Computed values

According to DFT-HSE06, TaSmN2 (space group No. 62) (remark: 4f levels left out) has a calculated band gap of 0.00 eV.

At the DFT-HSE06 level, GaSiO3 (space group No. 162) shows a calculated band gap of 5.44 eV.

At the G0W0 with spin-orbit coupling level, HfTlRbSe3 (space group No. 11) shows a calculated band gap of 2.06 eV.

According to DFT-r2SCAN, Sn2CaO3 (space group No. 62) has a calculated band gap of 1.27 eV.

At the DFT-HSE06 level, KTaCl6 (space group R-3) shows a calculated band gap of 3.93 eV.

According to DFT-HSE06, Zr16InLu15O56 (space group No. 5) has a calculated band gap of 5.63 eV.

At the DFT-HSE06 level, Sr5Ge2N6 (space group No. 15) shows a calculated band gap of 2.56 eV.

At the DFT-HSE06 level, CuHg2GaTe4 (space group I-42m) shows a calculated band gap of 0.53 eV.

At the DFT-r2SCAN level, Ru3Te8 (space group No. 148) shows a calculated band gap of 0.00 eV.

Experimentally, HfO2 (P21/c) has a band gap of 5.8 eV (monoclinic). At the DFT-HSE06 level, monoclinic hafnia (space group No. 14) shows a calculated band gap of 5.72 eV.

At the DFT-HSE06 level, In7AuTe4Se16 (space group No. 82) shows a calculated band gap of 0.47 eV.

At the DFT-HSE06 level, ordered InAs0.25P0.75 (space group No. 38) shows a calculated band gap of 1.04 eV.

At the r²SCANh level, Al31BC16Se8S8 (space group P1) shows a calculated band gap of 2.35 eV.

At the r²SCAN+U level, V4SrRb2O12 (space group No. 125) shows a calculated band gap of 3.24 eV.

Experiment gives Sb2Se3 (orthorhombic, (Sb2Se3)n ribbons along c, Pnma) a band gap of 1.29 eV (single crystal, 300 K, optical absorption). According to HSE06+D3, Sb2Se3 (antimony triselenide) (space group No. 166) has a calculated band gap of 0.00 eV.

According to DFT-HSE06, V2CsBr6 (space group No. 162) has a calculated band gap of 1.18 eV.

According to HSE06+D3, ZnCu2SiTeSe3 (space group No. 8) has a calculated band gap of 1.53 eV.

In experiments on GeAs (C2/m), the band gap is 0.8 eV (monoclinic layered, single crystal, 77 K, scanning tunnelling spectroscopy). At the GW (G0W0 from r²SCAN) level, monoclinic germanium arsenide (start: r²SCAN) shows a calculated band gap of 1.15 eV.

According to DD-r²SCANH with spin-orbit coupling, half-Heusler RhScTe has a calculated band gap of 1.02 eV.

In experiments on DyOBr (tetragonal layered, DyOCl-type, P4/nmm), the optical gap is 5.41 eV (powder, diffuse reflectance spectroscopy). At the vdW-DF3-opt2 level, DyOBr (space group No. 166) (remark: 4f levels left out) shows a calculated band gap of 3.51 eV.

At the r²SCAN+D4 level, HoB (space group No. 166) (remark: 4f levels left out) shows a calculated band gap of 0.00 eV.

At the DFT-HSE06 level, BaGa2Te2Se2 (space group Cccm) shows a calculated band gap of 1.84 eV.

According to r²SCAN+rVV10, Bi2Ag2La (space group No. 63) has a calculated band gap of 0.00 eV.

According to DFT-HSE06, Ca2NF (space group I41/amd) has a calculated band gap of 2.81 eV.

According to DFT-HSE06, CdCuAgGeSe4 (space group No. 82) has a calculated band gap of 0.82 eV.

At the B3LYP level, Lu7Bi8ZrO32 (space group I222) shows a calculated band gap of 0.00 eV.

According to DFT-HSE06, V4SrO10 (space group No. 2) has a calculated band gap of 2.69 eV.

At the DFT-HSE06 level, GdNaO2 (space group No. 166) shows a calculated band gap of 5.59 eV.

According to r²SCANh, LiCu7In8S16 (space group I-4) has a calculated band gap of 1.24 eV.

According to r²SCAN+rVV10, SnPtSe (space group No. 198) has a calculated band gap of 0.60 eV.

According to DFT-r2SCAN, Fe2Zr2Ge2C (space group No. 12) has a calculated band gap of 0.00 eV.

At the DFT-r2SCAN level, CuZr4O2 (space group No. 166) shows a calculated band gap of 0.00 eV.